Calculated properties

At the r²SCAN level, monoclinic TaTi₃Ge₂Si₆ (#5) shows a V/N of 14.5 A^3/atom. According to r²SCAN, monoclinic ordered BiSbSe₀.₅S₀.₅Te₂ (#8) has a directionally averaged hole effective mass (harmonic mean) of 0.417 m₀ and a mixing enthalpy with respect to Cm BiSbSeTe₂ and Cm BiSbSTe₂ of -0.118 meV/atom. According to revPBE, a trigonal GeSi₃C₃Sn(112̄0) slab (#156) (6.7 Å thick film) (remark: doubtful: it includes the strain energy of another functional's geometry) has an E_surf of 0.71 J m-2. According to SCAN, YSc3AlInN6 (Pmm2) (remark: doubtful: it includes the strain energy of another functional's geometry) has a mixing enthalpy with respect to Pmm2 YSc₃In₂N₆ and Pmm2 YSc₃Al₂N₆ of 40.62 meV/atom. According to GGA-PBEsol, the (010) surface of CsRb (P21/m) (16.8 Å film) has an E_surf of 0.08 J m-2. At the PBE+D3(BJ) level, P_Te in hexagonal ordered GaTe₀.₅Se₀.₅ (#187) (sublattice concentration 1/8) (remark: doubtful: the moment doesn't fit the electron count, so bands are partly filled on this k-mesh) shows a total spin magnetic moment of the cell of 0.558 μB and a maximum atom-resolved spin moment of 0.044 μB. At the GGA-PBE level, LiInAg6O4 (R-3m) (remark: doubtful: the cell and its end members may not have kept one structure) shows a mixing enthalpy with respect to R3̄m LiAg₃O₂ and R3̄m InAg₃O₂ of 25.73 meV/atom. At the RPBE level, a neutral Ni-on-Ta antisite in TiTaNi4 (F-43m) (24-atom cell) shows a N(E) within ~0.4 eV of EF of 1.144 states/eV per atom, a total spin magnetic moment of the cell of 0.001 μB and a maximum atom-resolved spin moment of 0.000 μB. At the GGA-PBE level, a tetragonal PrSbTe(100) slab (#129) (4.4 Å thick film) shows a total magnetic moment per atom of 0.67 μ_B/atom. According to vdW-DF-cx, an atomically thin sheet of rhombohedral Sc₂Te₃ (#166) (number of layers: 3) has a CBM depth below vacuum of 4.88 eV. According to LAK, NaCl-type KI (remark: doubtful: it includes the strain energy of another functional's geometry) has a ΔEf of -1.82 eV/atom. Experiment gives KI (Fm-3m) a formation enthalpy of -327.9 kJ/mol, or -1.699 eV/atom (compiled standard enthalpy). According to HSEsol, an atomically thin sheet of rhombohedral GeBiSbTe₄ (#160) (number of layers: 2) (remark: doubtful) has an ionisation energy of 5.10 eV. According to GFN1-xTB (tight binding), monoclinic ordered Sn₀.₂Si₀.₃Ge₀.₅ (#5) has a V/N of 24.7 A^3/atom. According to r²SCAN, neutral V_Mn (site 2 of 2) in cubic MnCr₂O₄ (#216) (28-atom host supercell) has a total spin magnetic moment of the cell of 27 μB and a maximum atom-resolved spin moment of 3.911 μB. According to r²SCAN, an orthorhombic W₂MoGe₂Si₄(010) slab (#44) (19.6 Å thick film) has a work function of 4.93 eV. According to HSE06@PBE, monoclinic ordered Hf₀.₅Zr₀.₅S₂ (#10) has a calculated electronic band gap of 1.61 eV. According to GGA-PBEsol, monoclinic Cr₂VAs₂I₂ (#12) has a minimum interatomic distance of 2.442 Å. According to GGA-PBE, a neutral Ga vacancy (next to 4 As) in GaInAsSb (P3m1) (36-atom cell) has a mean outward NN displacement Δr around the defect of -0.071 Å and a largest host-atom relaxation distance of 0.471 Å. According to r²SCAN, monoclinic ScInSi₂O₇ (#5) has an electron effective mass m* of 0.53 m₀. At the r²SCAN level, Ga5PAs4 (Cm) shows a calculated maximum gap around the Fermi energy of 1.204 eV and a calculated gap between the highest occupied and lowest unoccupied levels of 1.204 eV. In experiments on GaP0.2As0.8 (alloy, F-43m), the band gap is 1.67 eV (polycrystal, 1e+17 carriers per cm³, 300 K, direct, electroreflectance). According to MACE-MPA-0+D3(BJ) (machine-learned potential), monoclinic ordered Cd₀.₇₅Hg₀.₂₅Cl₁.₂₅Br₀.₇₅ (#8) has a ΔEf of -1.11 eV/atom. At the r²SCAN level, P_Ge (next to 1 Ge and 3 Sn) in trigonal ordered Sn₀.₅Ge₀.₅ (#164) (6.25% P doping) shows a length of lattice vector a of 4.333 Å, a lattice constant c of 14.15 Å, a mean dopant–neighbour distance over the 4 closest atoms of 2.592 Å and a lattice volume change on a per-atom basis of 0.012 %. According to PBE+D3, InBiSb6Te12 (Pm) has a highest zone-center phonon frequency of the computed cell of 166.0 cm^-1 and a mixing enthalpy with respect to R3m BiSb₃Te₆ and R3m InSb₃Te₆ of -0.478 meV/atom. According to BLYP, a beta-Lu₂Si₂O₇(110) slab (10.7 Å thick film) (remark: doubtful: it includes the strain energy of another functional's geometry) has an E_surf of 0.95 J m-2. According to rigid-ion Morse (force field), SnSiO4 (Pmn21) has a V/N of 10.1 A^3/atom. At the GFN1-xTB (tight binding) level, lonsdaleite (C) (#194) shows a bulk modulus of 529 GPa. In the lab, C (diamond, Fd-3m) shows a bulk modulus of 443 GPa. According to GGA-PBEsol, neutral V_Ta in tetragonal ordered Ba₀.₅Sr₀.₅TaO₃ (#123) (30-atom host supercell) has a N(E) within ~0.4 eV of EF of 0.108 states/eV per atom. According to GGA-PBE, neutral Agᵢ in rhombohedral ordered AgCl₀.₅Br₀.₅ (#166) (28-atom supercell under -1.5% (0001) biaxial strain ({111} of the parent cubic lattice), pure-element chemical potentials) has a formation enthalpy of 1.64 eV. According to rev-vdW-DF2, a FeB-type MnB(001) slab (8.1 Å thick film) (remark: doubtful: it includes the strain energy of another functional's geometry) has an E_surf of 3.60 J m-2. According to DFT-LDA, neutral Cu_As in lautite (CuAsS) (#62) (24-atom host supercell) has a N(E) within ~0.4 eV of EF of 0.275 states/eV per atom. According to r²SCAN, an orthorhombic ordered Ta₀.₅Nb₀.₅As₀.₅P₀.₅(010) slab (#44) (8.5 Å thick film) has a calculated electronic band gap of 0.00 eV. According to PBE+D3(BJ), an atomically thin sheet of monoclinic ordered Hf₀.₅Ti₀.₅SeTe (#10) (1 layer thick) has an energy of cleavage of 0.52 J m-2.